First-principles data

We ran MACE-MPA-0 (machine-learned potential) on CoPdAg2In (P3m1) and found that its mean atomic volume is 18.7 Å³/atom. We ran DFT-r2SCAN on CuIn (#191) and found that its DOS near E_F (about ±0.2 eV) is 0.316 states/eV per atom. We ran DFT-r2SCAN on In₂Ga₂N₃Sb (#6) and found that its mean atomic volume is 17.0 Å³/atom. When Na₂BrCl (#123) (1 + 1 superlattice) is calculated with DFT-r2SCAN, the mean κ_lat (T = 300 K) is 2.427 W/mK, the κ_lat ⊥ c at 300 K is 2.603 W/mK, the c-axis lattice thermal conductivity at 300 K is 2.074 W/mK and the average κ_L at 300 K (isotopically pure) is 2.438 W/mK. When CaS₂ (#71) is calculated with WC, the heat of formation is -1.45 eV atom⁻¹. We ran WC on Mg2YFe2 (I4/mmm) and found that its DOS near E_F (about ±0.2 eV) is 0.733 states/eV per atom, its electron spin polarization in an energy window around E_F is -25.70 % and its largest local magnetic moment (spin contribution) is 1.980 Bohr magnetons. When Rb₂VF₄ (#139) (+1% biaxial strain in the (001) plane, other dimensions held) is calculated with r2SCAN+D3(BJ), the magnetization M is 0.00 μB per atom. We ran DFT (LDA) on PbTi₂SnO₆ (#38) (+3.6% biaxial strain in the (001) plane) and found that its energy relative to the unstrained structure is 17.19 meV/atom and its average in-plane stress (tensile positive) is 7.018 GPa. When Fe2CuAl3 (P4/mmm) (+1.5% uniaxial strain along [110]) is calculated with DFT-r2SCAN, the calculated VBM–CBM gap is 0.00 eV. When Rb2LuSbTe4 (P2/m) is calculated with DFT-HSE06, the calculated VBM–CBM gap is 1.71 eV. We ran DFT-HSE06 on Cd2PtAg (Pmmm) (on the lattice of Mg2PtAg) and found that its calculated VBM–CBM gap is 0.00 eV. When Al₂NP (#115) (-1.6% uniaxial strain along [100]) is calculated with DFT-PBEsol (remark: doubtful: the average over energy may be far from the value at the Fermi level itself, and can even change the other way), the DOS near E_F (about ±0.2 eV) is 0.131 states/eV per atom. When AgCuGa₂O₄ (#187) is calculated with DFT-r2SCAN, the heat of formation is -1.47 eV atom⁻¹. When Pd₃Ni₃Ge₂Si (#189) is calculated with DFT-PBEsol (remark: without LO-TO splitting), the highest Γ-point phonon frequency is 397 cm-1. We ran DFT-r2SCAN on Os₆AlSi (#123) (remark: without LO-TO splitting) and found that its highest Γ-point phonon frequency is 299 cm-1. When InN (#216) (+2.4% biaxial strain in the (001) plane) is calculated with DFT-r2SCAN, the minimum optical phonon frequency ω_min at the Γ point (imaginary modes negative) is 429.4 cm-1, the mean κ_lat (T = 300 K) is 111.4 W/mK, the κ_lat ⊥ c at 300 K is 113.2 W/mK, the c-axis lattice thermal conductivity at 300 K is 107.8 W/mK and the average κ_L at 300 K (isotopically pure) is 112.8 W/mK. Measurements on unstrained InN (P63mc) find a thermal conductivity of 120 W/(m K) (295 K) and a thermal conductivity of 1.2 W/(cm K). We ran TM on MgYNO (P4/mmm) and found that its mean atomic volume is 12.7 Å³/atom. We ran DFT-PBEsol on Hf₃NbNi₂ (#42) and found that its heat of formation is -0.32 eV atom⁻¹. When TaNbSiC₃ (#156) (on the lattice of TaCrSiC3) is calculated with PET-OMat-S (machine-learned potential), the minimum optical phonon frequency ω_min at the Γ point (imaginary modes negative) is 46.19 cm-1. We ran DFT-r2SCAN on Cu₂ScAlCl₈ (#5) and found that its heat of formation is -1.56 eV atom⁻¹. When Hg3SSe2 (P3m1) is calculated with Stillinger-Weber (force field) (remark: without LO-TO splitting), the highest Γ-point phonon frequency is 338 cm-1. When Ga₃AlPBi₂As (#25) is calculated with WC (remark: doubtful: it includes the strain energy of another functional's geometry), the heat of formation is -0.10 eV atom⁻¹. We ran optPBE-vdW on CaTlInBr₃Cl (#8) and found that its effective mass of electrons is 0.59 mₑ. We ran DFT (LDA) on CdZn₄Se₄Te (#8) and found that its effective mass of electrons is 0.07 mₑ. We ran DFT-HSE06 on YRu₂P₂ (#139) and found that its mean atomic volume is 15.3 Å³/atom. When LaTi₂Al₄ (#139) is calculated with TPSS, the DOS near E_F (about ±0.2 eV) is 1.079 states/eV per atom. When HgZn₄SeTe₄ (#160) is calculated with DFT-HSE06, the calculated direct band gap is 0.813 eV. When V₂WSi₆ (#21) is calculated with DFT-r2SCAN (remark: without LO-TO splitting), the highest Γ-point phonon frequency is 454 cm-1. When In₂GaAs₂Sb (#1) is calculated with CAM-B3LYP, the mean atomic volume is 28.3 Å³/atom. We ran DFT-r2SCAN on Zr₂AlIn (#139) (on the lattice of Zr2ZnIn) and found that its calculated VBM–CBM gap is 0.00 eV. When LiAg₃TiSeS₃ (#160) is calculated with DFT-PBEsol, the bulk modulus K is 38 GPa. When Li₂Al₂SeS₃ (#5) is calculated with DFT-HSE06, the calculated VBM–CBM gap is 4.36 eV.